r²SCAN gives Au₂TiHf in P4mm, no. 99 (remark: without LO-TO splitting) a highest Γ-point phonon frequency of 253 cm^-1.
r²SCAN-L gives SnNiF₆ in R-3, no. 148 (-2% axial strain in the [0001] direction) a magnetization M of 0.25 μ_B/atom.
Experiment gives unstrained SiO2 (P42/mnm) a volume of 7.75 Å³/atom (diffraction). r²SCAN gives stishovite (SiO₂) (-2% axial strain in the [100] direction) a V/N of 7.7 Å³ per atom.
HSE06 predicts that Sc₄SeTe₅ in R-3m, no. 166 has a calculated VBM–CBM gap of 0.84 eV.
DD-r²SCANH+SOC predicts that CdNaKSe₂ in I-4m2, no. 119 (lattice parameters set to KNaCdTe₂ values) has a calculated Eg (direct) of 2.530 eV.
As measured, Mg2SiO4 (Fd-3m) has a highest zone-centre phonon of 837 cm⁻¹ (spinel, powder, micro-Raman). r²SCAN gives Mg2SiO4 in Fd-3m (remark: without LO-TO splitting) a highest Γ-point phonon frequency of 835 cm^-1.
LDA predicts that SnIrHfLi in F-43m, no. 216 (remark: without LO-TO splitting) has a highest Γ-point phonon frequency of 402 cm^-1.
HSE06 predicts that Zn₈S₆TeSe in Pm, no. 6 has a V/N of 21.4 Å³ per atom.